At the PET-MAD-S 1.6 (machine-learned potential) level, RuB (P-6m2) (at 3 GPa) shows a volume per atom of 9.9 Å3/atom. According to HSE, Sn₃SSe₅ (Cm, #8) has a computed lowest direct bandgap of 1.456 eV. In the lab, Sn3SSe5 (alloy, P-3m1) shows an optical gap of 1.41 eV (300 K, piezoreflectance). At the rVV10 level, ZrTaSTe₃ (P3m1, #156) (+1.5% biaxial strain in the (0001) plane) shows a density of states N(E) averaged over approximately E_F ± 0.2 eV of 0.695 states/eV per atom, a strain energy of 3.199 meV atom⁻¹ and an average in-plane stress (tensile positive) of 1.321 GPa. At the MACE-MPA-0 (machine-learned potential) level, CsLuCdS₃ (Cmcm, #63) shows a lowest optical phonon frequency at Γ (imaginary shown as negative) of 32.49 cm-1.